First-principles data

Formula	Symmetry	System	experiment	Theory	Remark	Computed band gap [eV]
Cu3AsS4	Pmn21	-	band gap 1.24 eV	HSE06 hybrid DFT	-	0.7
Ga2Al2SbAs3	Fmm2	at 4 GPa	-	GLLB-SC	-	1.3
Li3PS4	#121	+1.5% biaxial strain in the (110) plane	-	GW (G0W0 from PBEsol)	-	4.5
wurtzite MgTe	P63mc	-0.5% biaxial strain in the (0001) plane	unstrained MgTe (β, wurtzite, P63mc): band gap 3.49 eV (direct)	revPBE	-	2.5
Sn	#148	-	Sn (α, Fd-3m): band gap 0.0 eV (300 K)	WC	-	0.0
trigonal Se	-	-	band gap 1.87 eV (trigonal)	DFT-LDA	doubtful: it relaxed to a cell whose proportions differ from the given one's by over 8%	0.2
InAlN2	#122	+2.4% biaxial strain in the (001) plane	Al0.5In0.5N (alloy, wurtzite, P63mc): optical gap 2.56 eV (film, sputtered on sapphire, degenerate n-type 10^20-10^21 cm-3, Burstein-Moss shifted)	HSE06@PBE	-	2.3
KLiTa2O6	#155	at 3 GPa	-	HSE06@PBE	-	4.5
TiWN	#8	-0.75% biaxial strain in the (001) plane	-	r2SCAN meta-GGA	-	0.0
ZrTiS4	#59	-	-	r2SCAN meta-GGA	-	0.8
Zr3CN2	#12	+5.4% shear strain between [001] and [010]	-	DFT (PBE)	-	0.0
CuAuO2	R-3m	-	-	HSE03+SOC	-	0.0
2H-WTe2	-	-1.5% biaxial strain in the (0001) plane	WTe2 (1T', 6-layer polytype): band gap 0.06 eV (quantum spin Hall monolayer on bilayer graphene/6H-SiC, scanning tunneling spectroscopy)	PBE0	-	1.8
Ba2ZrTiO6	#225	-	Ba2ZrTiO6 (alloy, Pm-3m): band gap 3.3 eV (diffuse reflectance)	SCAN	-	2.8
MgCdZn2O4	#156	+2% biaxial strain in the (11-20) plane	-	r²SCAN0	-	2.9
AgGaSeS	I212121	-	AgGaSeS (alloy, I-42d): band gap 2.33 eV (nanostructure, UV-vis absorption edge extrapolation)	DFT-LDA	-	0.5